DFT results

crystal; symmetry; system; functional; remark; result; lab value
SnSi7Ge8; P1; As substituting for Ge (site 8 of 8), 1 in 16; PET-OMat-S (machine-learned potential); -; energy of substitution 0.24 eV; -
SnSi2Ge3; I-4m2; neutral Si interstitial, 54-atom cell; DFT-PBEsol; -; calculated HOMO-LUMO energy gap ΔE_HL 0.000 eV; -
Al3As6Ga4P; R3m, #160; -; DFT-PBEsol; -; "single-crystal elastic constant C13 35.97 GPa; single-crystal elastic constant C33 145.8 GPa; single-crystal elastic constant C44 37.38 GPa; Poisson's ratio (Voigt–Reuss–Hill average) 0.255; empirically estimated Vickers hardness 6.410 GPa"; -
Al5IrNi2Pt2; Cm, #8; -; DFT-PBEsol; -; ΔE_f -0.77 eV/atom; -
Co2NiSi6(1 0 0) surface; Immm, #71; thickness t = 7.6 Å; PW91; -; E_vac − E_F 5.04 eV; -
Al2As2GaP(0 1 0) surface; Cm, #8; thickness t = 8.0 Å; DFT-PBE; -; γ_surf 0.71 J m-2; -
GaS; R-3m; sheet, 3 layers; r2SCAN+D3(BJ); -; CBM depth below vacuum 3.70 eV; -
HfS8Sn3; P1, #1; -; PBE+D3(BJ); -; "a 3.648 angstrom; lattice constant b 6.360 angstrom; cell parameter along the c axis 12.21 angstrom"; -
NaCl-type GaN; -; -; DFT-PBEsol; doubtful; "average electronic part of the relative permittivity 8.118; long-wavelength index of refraction (isotropic average) 2.849"; GaN (P63mc): electronic permittivity 5.5, refractive index 2.6 (at 400 nm)
Hf2SSeTe2; P3m1; N substituting for S, 1 in 4; PBE+D3(BJ); -; "a 3.729 angstrom; cell parameter along the c axis 12.64 angstrom; average nearest-neighbor distance at the 3-coordinate dopant site 2.066 angstrom; atomic volume change ΔΩ/Ω_0 -1.852 %"; -
B4 OZn; -; -; PBE+D4; doubtful: it includes the strain energy of another functional's geometry; ΔE_f -1.49 eV/atom; formation enthalpy -348 kJ/mol (zincite, 298 K)
monoclinic O2Zr; -; N replacing O (NO) (4-fold site), 1 out of 16; DFT-PBEsol; -; "calculated widest band gap in the vicinity of the Fermi level 2.733 eV; calculated HOMO-LUMO energy gap ΔE_HL 0.329 eV"; undoped O2Zr (P21/c): band gap 5.5 eV
B2 CoFe; Pm-3m, #221; -; DFT (LDA); -; net spin moment 2.20 μB per atom; saturation moment per atom 2.5 μB (0 K)
Ga3In3Se4Te2; -; nanosheet; PBE0@PBE; -; calculated VBM–CBM gap 2.85 eV; -
Fe2PdPt; Pmmm, #47; -; DFT-PBE; -; average volume per atom 13.9 Å³/atom; -
quartz (O2Si); P3121, #152; (0001)-oriented surface, thickness t = 5.4 Å; non-SCC DFTB (tight binding); -; γ_surf 1.60 J m-2; O2Si (quartz, P3121): mean surface energy 0.78 J/m² (powder)
CdMg10Pb(10-10) surface; P-62m, #189; thickness t = 9.5 Å; DFT-PBEsol; -; "nearest-neighbor distance averaged over all atoms 2.970 angstrom; slab thickness between the outermost nuclei 8.620 angstrom; minimum interatomic distance 2.831 angstrom"; -
FeMnP2(0 1 0) surface; Pmn21, #31; thickness t = 15.5 Å; DFT-PBEsol; -; E_vac − E_F 4.93 eV; -
GaIn3N4; P3m1, #156; Sn replacing Ga (SnGa), 1 out of 4; PBE+D3; doubtful: it includes the strain energy of another functional's geometry; energy of substitution 1.20 eV; -
LaYAl2O6; R32; -; DFT-PBEsol; -; "a 5.310 angstrom; cell parameter along the c axis 12.86 angstrom"; -
CaF4Zn(0 1 0) surface; Cmmm, #65; thickness t = 7.1 Å; PBE0@PBE; -; calculated smallest direct gap 8.104 eV; -
Sn3Si5; R3m; -; DFT-PBE; -; "a 4.186 angstrom; cell parameter along the c axis 41.05 angstrom"; -
CdPb3SSeTe2; P1, #1; -; PET-OMAD-S (machine-learned potential); -; "shear sound speed (polycrystalline) 1.582 km s⁻¹; Θ_D (elastic) 172.6 K"; -
Sc2GaAlO6; R3; Si substituting for Ga, 1 in 4; r2SCAN+D3(BJ)-ATM; doubtful: it includes the strain energy of another functional's geometry; energy of substitution 0.60 eV; -